DFT-PBE predicts that Chevrel-phase LaMo₆Se₈ has a volume per atom of 21.3 A^3/atom.

r²SCAN+D3 gives monoclinic HfZrS₆ (Pm) a volume per atom of 20.6 A^3/atom.

DFT (r2SCAN) predicts that MnGeO3 (Pnma) has a computed bandgap of 1.33 eV.

DFT-PBE predicts that hexagonal HfIrSn (P6̄2m) has a formation enthalpy of -0.67 eV per atom.

r²SCAN+U predicts that hexagonal CoO (P6₃/mmc) has a volume per atom of 9.7 A^3/atom. In experiments on CoO (Fm-3m), the volume is 9.68 Å³/atom (diffraction).

r²SCAN+rVV10 gives 1T-SnSeS a ρ of 5.15 g/cc, an energy relative to competing phases of 14 meV atom⁻¹ and a cohesive energy of 3.55 eV per atom.

r²SCAN linear response predicts that chalcopyrite AgFeSe₂ has a width of the magnon spectrum calculated by linear response of 148 meV, a Weiss temperature from linear-response exchange parameters of -1162 K and a magnon velocity from linear response of 61.9 km/s.

DFT (r2SCAN) predicts that monoclinic Mn₂F₅ (C2/c) has a formation enthalpy of -2.87 eV per atom.

r²SCAN+rVV10 predicts that CsCaP (P4/nmm) has a net magnetization of 0.00 Bohr magnetons per atom.

DFT (r2SCAN) predicts that cubic ScV₂Os (Fm3̄m) has a formation enthalpy of -0.14 eV per atom.

r²SCAN+U predicts that monoclinic Sr₂Mn₃O₈ (C2/m) has a computed direct band gap of 1.99 eV.

r²SCAN+U gives monoclinic Na₂MnSiO₄ (Pc) a ρ of 3.06 g/cc and an energy relative to competing phases of -14 meV atom⁻¹.